When selenium at the sulfur position in Zr$_{2}$PS$_{2}$ [R$\bar{3}$m] (substituted fraction x = 1/14) is calculated with r²SCAN+SOC (remark: doubtful: it includes the strain energy of another functional's geometry), the substitution energy E$_{sub}$ is 0.31 eV.

We ran r2SCAN on SrMnBi$_{2}$ [C2] and found that its maximum site-projected spin moment is 4.089 Bohr magnetons. Experiment gives SrMnBi2 (I4/mmm) an ordered moment of 3.75 μB (for Mn, at 10 K, by neutron diffraction, on a single crystal).

We ran r2SCAN on Cu$_{2}$CdI$_{4}$ [Fmm2] and found that its average volume per atom is 33.3 A^3/atom.

We ran PBEsol on a neutral missing silicon atom (site 1 of 9) in Sn$_{2}$Si$_{9}$C [P3m1] (36-atom simulation cell, with respect to the elemental phases) (remark: doubtful: a label or description may not fit the structure that was computed) and found that its E$_{f}$ is 0.69 eV.

We ran PBEsol on the (100) surface of Sr2Au2Al [Fdd2] (5.4 Å film) and found that its work function φ is 2.93 eV.

We ran r2SCAN on a neutral missing sodium atom in Na$_{3}$PoF [Pm$\bar{3}$m] (40-atom host supercell) and found that its average outward relaxation of the first-neighbor shell around the defect is 0.173 angstrom and its maximum host-atom displacement Δr$_{max}$ is 0.173 angstrom.

When a (110) slab of MoPt$_{2}$SiGe$_{2}$ [Pmc2$_{1}$] (t$_{film}$ = 9.9 Å) is calculated with rVV10 (remark: doubtful: it includes the strain energy of another functional's geometry), the surface formation energy is 1.71 J/m2.

When rubidium hexachlorozirconate (Rb$_{2}$ZrCl$_{6}$) [I4/m] is calculated with SCAN+rVV10, the average volume per atom is 28.1 A^3/atom. In experiments on Rb2ZrCl6 (Fm-3m), the volume is 29.29 Å³/atom (diffraction).

We ran PBEsol on Cd$_{3}$Zn$_{2}$TeSe$_{4}$ [Cm] and found that its bulk modulus B$_{0}$ is 53 GPa.

When tin at the antimony position (site 2 of 2) in a sheet of Bi$_{3}$InSb$_{2}$Te$_{9}$ (substituted fraction x = 1/4) is calculated with HSE06 (remark: doubtful), the work function φ is 5.21 eV.

When BaNbRhO6 [P312] is calculated with PBEsol, the elastic stiffness c44 is 31.02 GPa, the maximum site-projected spin moment is 0.937 Bohr magnetons, the Poisson's ratio ν$_{H}$ in the Hill approximation is 0.346, the polycrystalline longitudinal elastic wave velocity v$_{l}$ is 5.090 km s⁻¹, the aggregate shear-wave velocity V$_{S}$ is 2.471 km s⁻¹ and the θ$_{D}$ from the mean sound velocity is 334.4 K.

When a (10-11) film of BaFe2H6 (about 9 Å thick (on the ordered crystal's own axes), with F for the outermost H) is calculated with r2SCAN, the magnetic moment per atom is 0.71 μB/atom.

When Al$_{3}$B$_{2}$As$_{5}$ [I$\bar{4}$m2] is calculated with HSE06, the theoretical E$_{gap}$ is 1.29 eV.

When oxygen at the sulfur position (3-fold site) in SnGe$_{4}$S$_{2}$Te$_{3}$ [Cm] (substituted fraction x = 1/6) is calculated with HSE06, the average bond length at the dopant site (3 nearest neighbors) is 1.976 angstrom.

We ran N12 on a neutral missing palladium atom (next to 2 Fe and 10 Pd) in FePd$_{7}$ [Fm$\bar{3}$m] (32-atom host supercell) and found that its density of electronic states g(E) within roughly 0.4 eV on either side of the Fermi level is 1.343 states/eV per atom, its spin polarization near the Fermi level is -34.16 %, its total spin magnetic moment of the cell is 20.91 Bohr magnetons and its maximum site-projected spin moment is 3.197 Bohr magnetons.

We ran PET-OMAD-S (machine-learned potential) on BaRu2BP [I4mm] (remark: without LO-TO splitting) and found that its highest phonon wavenumber at q = 0 (without LO–TO splitting) is 540 cm⁻¹.